Simulation summary

[MACE-MPA-0 (machine-learned potential)] MgZn6O7 (space group Imm2), ε_biax = +3% in the (001) plane: energy difference ΔE with respect to the unstrained lattice = 6.461 meV atom⁻¹, average of the two in-plane principal stresses (tension taken as positive) = 2.690 GPa
[CHGNet 0.3.0+D3(BJ) (machine-learned potential)] H4NF (space group P63mc), +2.25% shear strain between [1-100] and [0001]: energy difference ΔE with respect to the unstrained lattice = 0.029 meV atom⁻¹, τ_shear = 0.053 GPa
[r2SCAN meta-GGA] SnPtS4, 2D form, same cell size and shape as SnPtSe4: mean nearest-neighbour distance = 2.459 Å, vertical distance between the top and bottom atoms = 2.650 Å, average nearest-neighbor distance at the 3-coordinate S site = 2.528 Å
[optB88-vdW] CdPTe3 (space group C2/m): mean atomic volume = 32.7 Å³ per atom
[DFT (PBE)] LaCuOSe (space group P4/nmm), ε_biax = -2% in the (001) plane: min. optical phonon freq. at Γ (imag. as negative) = 65.15 1/cm, average high-frequency dielectric constant = 8.069, n_avg (long-wavelength limit, mean over directions) = 2.841
[r2SCAN+rVV10] Mg2STe (space group R3m): calculated lowest direct bandgap = 1.983 eV
[DFT (PBEsol)] HfZr2NbS8 (space group Pmm2): crystallographic density D_x = 5.072 g/cm³, mean nearest-neighbour distance = 2.511 Å, cell length a = 4.321 Å, lattice parameter b = 4.321 Å, lattice parameter c = 12.46 Å, average first-shell bond length around the S site = 2.763 Å
[DFT (PBE)] LiAlO2 (space group R-3m): ΔE_f = -2.53 eV/atom; vs expt.: LiAlO2 (P41212): formation enthalpy = -1190 kJ/mol (298 K, Kubaschewski's thermochemical tables)